Calculated properties

TaAl intermetallic [Cmmm, #65]
functional: PBEsol
remark: doubtful
mean Fermi velocity: 5.663 10⁵ m/s

Sn2GeSiO8 [Imm2, #44]
functional: HSE06@PBE
calculated band gap: 3.15 eV

NaFe2O3 [P-3m1], +0.75% uniaxial strain along [1-100]
functional: MACE-MPA-0 (machine-learned potential)
remark: not the ground state
volume: 11.2 Å³/atom
experimental value: unstrained NaFe2O3 (P-3m1): volume = 10.42 Å³/atom (diffraction)

aluminum gallium arsenide AlGaAs2 [Cm, #8]
functional: PBEsol+D3
energy relative to the Cm order: -0.528 meV/atom

gallium lead telluride GaPbTe [R-3m, #166], -0.5% biaxial strain in the (0001) plane
functional: r²SCAN+rVV10
density of states within about 0.2 eV of the Fermi level: 0.476 states/eV per atom
energy relative to the unstrained cell: 0.249 meV/atom
mean in-plane stress, positive in tension: -0.312 GPa

magnesium zirconium titanium oxide Mg2ZrTiO6 [I4mm, #107]
functional: r²SCAN0
calculated band gap: 5.39 eV

indium gallium oxide InGaO3 [R32, #155]
functional: MACE-MPA-0+D3(BJ) (machine-learned potential)
volume: 11.4 Å³/atom
experimental value: InGaO3 (P63/mmc): volume = 11.42 Å³/atom (diffraction)

ZrMoSi [P-62m]
functional: MACE-MPA-0 (machine-learned potential)
elastic constant C44: 103.4 GPa
Poisson's ratio (Hill average): 0.295
longitudinal speed of sound in a polycrystal: 6.764 km/s
transverse speed of sound in a polycrystal: 3.647 km/s
elastic Debye temperature: 473.1 K

MnFeNi6 intermetallic [Cmmm, #65]
functional: PBEsol
lattice constant a: 6.999 Å
lattice constant b: 14.00 Å
lattice constant c: 3.502 Å
density: 8.961 g/cm³
mean distance to the nearest neighbour: 2.458 Å

SrFeCO2 [P4/mmm, #123], spins alternating (001) planes
functional: PBE
density of states within about 0.4 eV of the Fermi level: 0.509 states/eV per atom
largest spin moment on one atom: 1.647 μB
energy relative to the ferromagnetic start: 92.93 meV per Fe atom

CuPt-ordered In2PAs [R3m, #160]
functional: PBE
remark: doubtful: it includes the strain energy of another functional's geometry
energy relative to the P3m1 structure: -1.39 meV/atom

WGe2SiO8 [Cmm2]
functional: r2SCAN
volume: 9.5 Å³/atom

magnesium zinc oxide MgZnO2 [P3m1, #156], +2% biaxial strain in the (10-10) plane
functional: PBE+D3
energy relative to the unstrained cell: 4.812 meV/atom
mean in-plane stress, positive in tension: 3.006 GPa

Sn4SSe3 [Pm]
functional: rSCAN
calculated smallest direct gap: 0.998 eV
experimental value: Sn4SSe3 (alloy, Pnma): band gap = 0.94 eV (300 K)

NaClF2 [R-3m]
functional: GW (G0W0 from PBE)
calculated smallest direct gap: 7.244 eV

OsFe5Pt2 intermetallic [Cmmm, #65]
functional: PBEsol
net moment: 1.42 μB/atom

V2SSe2 [P-3m1], at 0.5 GPa
functional: PBE+D3(BJ)
volume: 22.0 Å³/atom

layered LiCoO2 [R-3m, #166], -1% biaxial strain in the (11-20) plane
functional: GLLB-SC
remark: doubtful
hole mass (harmonic mean over directions): 4.152 m_e

silver gold telluride AgAuTe [Fddd, #70]
functional: PBEsol
energy of formation: 0.07 eV/atom

InCuF2Cl2 [P4mm, #99]
functional: r²SCAN+rVV10
energy of formation: -1.54 eV/atom

indium gallium selenide InGaSe2, 2D sheet
functional: PBEsol
mean in-plane Young's modulus of the sheet: 55.39 N/m

cadmium zinc sulfide CdZnS2 [P3m1, #156], on the lattice of CdZnSe2
functional: PET-MAD-S 1.6 (machine-learned potential)
lowest optical phonon at the zone centre (negative if imaginary): 62.20 cm⁻¹

ruthenium niobium oxide RuNbO4 [Cmmm, #65]
functional: PET-OMat-S (machine-learned potential)
volume: 11.5 Å³/atom

Zr2Pb4C3Ge3 [P3m1]
functional: r2SCAN
energy of formation: 0.58 eV/atom

CuGaPCl [I2_12_12_1, #24]
functional: PBE
hole mass (harmonic mean over directions): 0.568 m_e

SnGeSeTe [Amm2], -0.75% biaxial strain in the (001) plane
functional: SevenNet-l3i5 (machine-learned potential)
volume: 28.0 Å³/atom

RuCoGa2 intermetallic [Fm-3m, #225]
functional: PET-OMAD-S (machine-learned potential)
volume: 12.4 Å³/atom

InAlNSb [R3m, #160]
functional: PBEsol
density of states within about 0.2 eV of the Fermi level: 0.252 states/eV per atom
mean Fermi velocity: 4.604 10⁵ m/s
Drude plasma energy (mean over directions): 3.139 eV
Drude plasma energy (in the basal plane): 3.503 eV
Drude plasma energy (along c): 2.239 eV
resistivity times mean free path, ρλ (mean over directions): 32.59 10⁻¹⁶ Ω m²

Ge5Se4Te [C2/m, #12], at 0.5 GPa
functional: LDA
remark: doubtful: the gap is so narrow that the bands may be crossed or inverted
calculated smallest direct gap: 0.051 eV

alpha-GeTe [R3m, #160]
functional: PBE0@PBE
calculated band gap: 1.35 eV
experimental value: optical gap = 0.5 eV

strontium yttrium cobalt oxide SrY2CoO5 [Immm, #71], spins alternating (001) planes
functional: PBEsol
net moment: 0.00 μB/atom

stannite-type Cu2MnSnS4, +3% biaxial strain in the (110) plane, other dimensions held
functional: PBEsol
mean distance to the nearest neighbour: 2.350 Å
shortest distance from S to its first shell of neighbours: 2.316 Å
longest distance from S to its first shell of neighbours: 2.492 Å